Computed values

MgFeClI3, nanosheet | r²SCAN (remark: doubtful) | computed band gap 0.54 eV
Na4Cl3F (space group Pm-3m) | optB88-vdW | computed band gap 5.07 eV
alpha-lithium aluminate (space group R-3m) | HSE06@PBE | computed band gap 8.32 eV
BaHg (space group Pm-3m) | LDA | computed band gap 0.00 eV; vs experiment: band gap = 0 eV (CsCl type, a metal, no gap)
gamma′-Pt3Al, (111) surface plane, 6.7 Å thick layer | PBEsol | computed band gap 0.00 eV
boron phosphide (BP) (space group P63/mmc), nanosheet, 5L | r²SCAN | computed band gap 0.17 eV; vs experiment: bulk BP (F-43m): band gap = 2.0 eV (300 K)
TiNiSi2 (space group Pmn21), (100) surface plane, 3.8 Å thick layer | RPBE | computed band gap 0.00 eV
Cd3SeS2 (space group Imm2) | r2SCANh | computed band gap 1.89 eV